First-principles data

When Fe2Be in I4/mcm is calculated with r2SCAN, the maximum atomic magnetic moment μ_max is 2.67 μB, the μ_0M_s is 1.87 T, the abs(P(EF)) is 34 % and the lowest energy among non-FM spin configurations, referenced to FM is 178 meV per magnetic atom.
When NdCo9Ga4 in I4/mcm is calculated with r2SCAN (remark: 4f moments left out; the magnetic order is undecided), the maximum atomic magnetic moment μ_max is 1.93 μB, the μ_0M_s is 0.86 T, the abs(P(EF)) is 39 % and the lowest energy among non-FM spin configurations, referenced to FM is 2 meV per magnetic atom.
We ran r²SCAN+rVV10 on Rb3Pd4F12 in Im-3m and found that its maximum atomic magnetic moment μ_max is 0.90 μB, its μ_0M_s is 0.00 T, its abs(P(EF)) is 0.00 % and its lowest energy among non-FM spin configurations, referenced to FM is -125 meV per magnetic atom.
We ran r2SCAN on Sr2CrMoO6 in I4/m and found that its maximum atomic magnetic moment μ_max is 2.19 μB, its μ_0M_s is 0.20 T, its abs(P(EF)) is 100 % and its lowest energy among non-FM spin configurations, referenced to FM is 128 meV per magnetic atom.
We ran r2SCAN on SmMnSi2 in Cmcm (remark: 4f moments left out) and found that its maximum atomic magnetic moment μ_max is 3.13 μB, its μ_0M_s is 0.00 T, its abs(P(EF)) is 0.00 % and its lowest energy among non-FM spin configurations, referenced to FM is -50 meV per magnetic atom. In experiments on SmMnSi2 (Cmcm), the saturation moment per atom is 0.475 μB (powder, 4.2 K, magnetisation extrapolated to infinite field).
We ran r2SCAN on Nb4VS8 in P63/mmc (remark: the magnetic order is undecided) and found that its maximum atomic magnetic moment μ_max is 1.77 μB, its μ_0M_s is 0.09 T, its abs(P(EF)) is 11 % and its lowest energy among non-FM spin configurations, referenced to FM is 0.0 meV per magnetic atom.
When Sc3SbS in Pnma is calculated with r²SCAN+rVV10 (remark: the magnetic order is undecided), the maximum atomic magnetic moment μ_max is 0.19 μB, the μ_0M_s is 0.05 T, the abs(P(EF)) is 11 % and the lowest energy among non-FM spin configurations, referenced to FM is 1 meV per magnetic atom.
We ran r2SCAN on NaCaFeReO6 in P2_1 and found that its maximum atomic magnetic moment μ_max is 3.72 μB, its μ_0M_s is 0.42 T, its abs(P(EF)) is 100 % and its lowest energy among non-FM spin configurations, referenced to FM is 11 meV per magnetic atom.
We ran HSE06 on Ca2MnTaO6 in P21/m and found that its maximum atomic magnetic moment μ_max is 3.35 μB, its μ_0M_s is 0.00 T and its lowest energy among non-FM spin configurations, referenced to FM is -3 meV per magnetic atom.
We ran r²SCAN+U on Ni7FeTa16O48 in C2/m and found that its maximum atomic magnetic moment μ_max is 3.47 μB, its μ_0M_s is 0.03 T and its lowest energy among non-FM spin configurations, referenced to FM is -4 meV per magnetic atom.
We ran r²SCAN+U on Ba3Ru2O9 in R-3m and found that its maximum atomic magnetic moment μ_max is 1.08 μB, its μ_0M_s is 0.00 T, its abs(P(EF)) is 0.00 % and its lowest energy among non-FM spin configurations, referenced to FM is -8 meV per magnetic atom.
When CuBe3S4 in I-42m is calculated with r2SCAN, the maximum atomic magnetic moment μ_max is 0.29 μB, the μ_0M_s is 0.00 T, the abs(P(EF)) is 0.00 % and the lowest energy among non-FM spin configurations, referenced to FM is -8 meV per magnetic atom.
We ran HSE06 on johannsenite (CaMnSi2O6) and found that its maximum atomic magnetic moment μ_max is 4.24 μB, its μ_0M_s is 0.00 T and its lowest energy among non-FM spin configurations, referenced to FM is -11 meV per magnetic atom.
We ran r2SCAN on Sc2CrF9 in P-3m1 and found that its maximum atomic magnetic moment μ_max is 2.39 μB, its μ_0M_s is 0.00 T and its lowest energy among non-FM spin configurations, referenced to FM is -1 meV per magnetic atom.
When Ca16SnMo15O48 in P-1 is calculated with r²SCAN+U (remark: the magnetic order is undecided), the maximum atomic magnetic moment μ_max is 1.07 μB, the μ_0M_s is 0.02 T and the lowest energy among non-FM spin configurations, referenced to FM is -25 meV per magnetic atom.
We ran LDA on CoNi12Ge3 in P4/mmm (remark: the magnetic order is undecided) and found that its maximum atomic magnetic moment μ_max is 1.80 μB, its μ_0M_s is 0.32 T, its abs(P(EF)) is 58 % and its lowest energy among non-FM spin configurations, referenced to FM is 2 meV per magnetic atom.
When Ti16Sn3MoO40 in P1 is calculated with r2SCAN, the maximum atomic magnetic moment μ_max is 0.93 μB, the μ_0M_s is 0.00 T and the lowest energy among non-FM spin configurations, referenced to FM is -12 meV per magnetic atom.
We ran r2SCAN on Pt15OsSe16 in Fmm2 and found that its maximum atomic magnetic moment μ_max is 1.23 μB, its μ_0M_s is 0.00 T and its lowest energy among non-FM spin configurations, referenced to FM is -5 meV per magnetic atom.
When Fe2Ge3O8 in P6_3mc is calculated with HSE06, the maximum atomic magnetic moment μ_max is 3.45 μB, the μ_0M_s is 0.00 T and the lowest energy among non-FM spin configurations, referenced to FM is -6 meV per magnetic atom.
When PbUF6 in Fm-3m is calculated with r²SCAN+rVV10 (remark: the magnetic order is undecided), the maximum atomic magnetic moment μ_max is 1.66 μB, the μ_0M_s is 0.12 T and the lowest energy among non-FM spin configurations, referenced to FM is 0.0 meV per magnetic atom.
We ran r2SCAN on V72AlGe23N24 in Fmm2 (remark: the magnetic order is undecided) and found that its maximum atomic magnetic moment μ_max is 0.60 μB, its μ_0M_s is 0.01 T and its abs(P(EF)) is 2 %.
When Y3AgN in Pm-3m is calculated with r2SCAN, the maximum atomic magnetic moment μ_max is 0.12 μB, the μ_0M_s is 0.13 T, the abs(P(EF)) is 34 % and the lowest energy among non-FM spin configurations, referenced to FM is 11.7 meV per magnetic atom.
When FePd8 in I4/mmm is calculated with r2SCAN, the maximum atomic magnetic moment μ_max is 3.60 μB, the μ_0M_s is 0.56 T, the abs(P(EF)) is 65 % and the lowest energy among non-FM spin configurations, referenced to FM is 110 meV per magnetic atom.
We ran r2SCAN on Ho8CoCu8Pb7 in Fmm2 (remark: 4f moments left out; the magnetic order is undecided) and found that its maximum atomic magnetic moment μ_max is 1.30 μB, its μ_0M_s is 0.01 T, its abs(P(EF)) is 3 % and its lowest energy among non-FM spin configurations, referenced to FM is 2 meV per magnetic atom.
When In5Se8 in F-43m is calculated with r²SCAN+rVV10 (remark: the magnetic order is undecided), the maximum atomic magnetic moment μ_max is 0.07 μB, the μ_0M_s is 0.02 T and the abs(P(EF)) is 21 %.
We ran r2SCAN on MnGa35N36 in Cm (remark: the magnetic order is undecided) and found that its maximum atomic magnetic moment μ_max is 3.22 μB, its μ_0M_s is 0.06 T and its lowest energy among non-FM spin configurations, referenced to FM is 0.0 meV per magnetic atom.
We ran r2SCAN on Ti4N3 in R-3m (remark: the magnetic order is undecided) and found that its maximum atomic magnetic moment μ_max is 0.23 μB, its μ_0M_s is 0.12 T, its abs(P(EF)) is 29 % and its lowest energy among non-FM spin configurations, referenced to FM is -1 meV per magnetic atom.
We ran r2SCAN on spinel LiTi2O4 (remark: the magnetic order is undecided) and found that its maximum atomic magnetic moment μ_max is 0.20 μB, its μ_0M_s is 0.09 T, its abs(P(EF)) is 23 % and its lowest energy among non-FM spin configurations, referenced to FM is 4 meV per magnetic atom.
We ran r²SCAN+rVV10 on CeAsO3 in P2_1/c (remark: the magnetic order is undecided) and found that its maximum atomic magnetic moment μ_max is 0.95 μB, its μ_0M_s is 0.17 T and its lowest energy among non-FM spin configurations, referenced to FM is 0.0 meV per magnetic atom.
When ilmenite-type ZnMnO3 is calculated with r²SCAN+rVV10 (remark: the magnetic order is undecided), the maximum atomic magnetic moment μ_max is 2.52 μB, the μ_0M_s is 0.72 T and the lowest energy among non-FM spin configurations, referenced to FM is 0.0 meV per magnetic atom.
We ran r2SCAN on Gd2NiPtO6 in P2_1/c (remark: the magnetic order is undecided) and found that its maximum atomic magnetic moment μ_max is 6.85 μB, its μ_0M_s is 1.60 T and its lowest energy among non-FM spin configurations, referenced to FM is 0.0 meV per magnetic atom.
We ran r2SCAN on Pu5Ru2Pt in I4/mcm and found that its maximum atomic magnetic moment μ_max is 4.80 μB, its μ_0M_s is 0.00 T, its abs(P(EF)) is 0.00 % and its lowest energy among non-FM spin configurations, referenced to FM is -18 meV per magnetic atom.